| compound | theory | volume [Å³ per atom] | expt. |
|---|---|---|---|
| fergusonite YNbO4 | HSE06 hybrid DFT | 12.2 | volume = 12.36 Å³/atom (diffraction) |